Calculated properties

According to HSE06 hybrid DFT, C38-type MnAlGe ((110) biaxial strain, ε∥ = +2%, ε⊥ = 0) has a calculated bandgap energy of 0.0 eV. Measurements on unstrained MnAlGe (P4/nmm) find a band gap of 0 eV (metallic, no gap).
At the DFT (PBEsol) level, rhombohedral RbLaO2 (space group R-3m) (remark: without LO-TO splitting) shows a highest-frequency Γ mode without LO–TO splitting of 412 cm^-1.
At the HSE06 hybrid DFT level, orthorhombic Hf2SnSiO8 (space group Cmm2) shows a calculated minimum direct energy gap of 4.717 eV.
According to BEEF-vdW, rhombohedral In2Ga3N4Sb (space group R3m) has a heat of formation of 0.0 eV/atom.
According to rVV10, trigonal Zr3SSe5 (space group P3m1) has a volume per atom of 26 Å3/atom.
At the r2SCAN meta-GGA level, orthorhombic Au2CdSiSe2Te2 (space group Fmm2) shows a crystal density of 7.005 g/cm3, an average nearest-neighbor distance of 2.508 angstrom, a unit cell dimension a of 8.637 angstrom, a b-axis length of 8.734 angstrom, a unit-cell parameter c of 11.91 angstrom and a ⟨d⟩ from the Au site to its 4 NNs of 2.666 angstrom.
At the DFT (PBEsol) level, LaPtAs (space group I41md) shows an electronic density of states near the Fermi level (within about 0.2 eV) of 0.486 states/eV per atom.
At the r²SCAN+D3(BJ) level, monoclinic Cs3Rb5Te4 (space group Pm) shows an orientationally averaged effective hole mass (harmonic average) of 1.606 mₑ.
According to DFT-LDA, orthorhombic FeNO2F6 (space group Cmmm) (at 6 GPa) has a volume per atom of 10 Å3/atom.
According to DFT-LDA, orthorhombic Mo2PtAg (space group Pmm2) has a volume per atom of 15 Å3/atom.
At the DFT-LDA level, trigonal Li2O (space group P-3m1) shows a calculated minimum direct energy gap of 2.092 eV.
According to PET-MAD-S 1.6 (machine-learned potential), cubic BaPb3F8 (space group Pm-3m) has a polycrystalline Poisson's ratio ν (Hill average) of 0.342, a vL (polycrystal) of 3.879 km/s, a transverse elastic wave velocity in the polycrystal of 1.899 km/s and a Debye characteristic temperature from elastic data of 242.4 K.
At the r²SCAN+D3(BJ) level, 1T-TiS2 (uniaxial [11-20] strain of -2%) shows a lowest optical phonon frequency at Γ (imaginary shown as negative) of 145.3 cm^-1.
According to vdW-DF2, hexagonal BaCuAs (space group P-6m2) (at the lattice parameters of BaCuP) has a lowest optical phonon frequency at Γ (imaginary shown as negative) of 97.58 cm^-1.
According to PBEsol+SOC, cubic Co3Ni (space group Pm-3m) has an electronic density of states near the Fermi level (within about 0.4 eV) of 1.105 states/eV per atom, a largest atomic spin magnetic moment of 1.660 Bohr magnetons and a maximum magnitude of the site-projected orbital moment of 0.075 Bohr magnetons.
At the DFT (PBEsol) level, tetragonal Sc2S (space group P4/nmm) shows a heat of formation of -1.3 eV/atom.
At the r²SCAN-L level, trigonal BaCaMg2In2 (space group P-3m1) shows a volume per atom of 31 Å3/atom.
According to DFT (PBEsol), rhombohedral Os4Si3Ge (space group R3) has an average electron effective mass of 1.45 mₑ.
According to SCAN, rhombohedral HgCdSe2 (space group R3m) (remark: doubtful: it includes the strain energy of another functional's geometry) has a heat of formation of -0.4 eV/atom.
At the HSE06 hybrid DFT level, PtAg (space group P-6m2) shows an electronic density of states near the Fermi level (within about 0.2 eV) of 0.309 states/eV per atom and a Fermi velocity averaged over the Fermi surface of 11.18 10⁵ m/s.
According to r2SCAN meta-GGA, hexagonal CaCdNH (space group P63mc) has a static dielectric constant of 12.
At the PBEsol+DMFT level, cubic VNi2Al (space group Fm-3m) shows a calculated bandgap energy of 0.0 eV. Measurements on it find a band gap of 0 eV (Heusler, a metal, no gap).
At the HSE06 hybrid DFT level, stannite-type Cu2MnSnSe4 (under biaxial strain of -1% in the (001) plane) shows a volume per atom of 24 Å3/atom.
At the DFT (PBEsol) level, hexagonal Zn4Pt2GaSi (space group P-6m2) shows a volume per atom of 15 Å3/atom.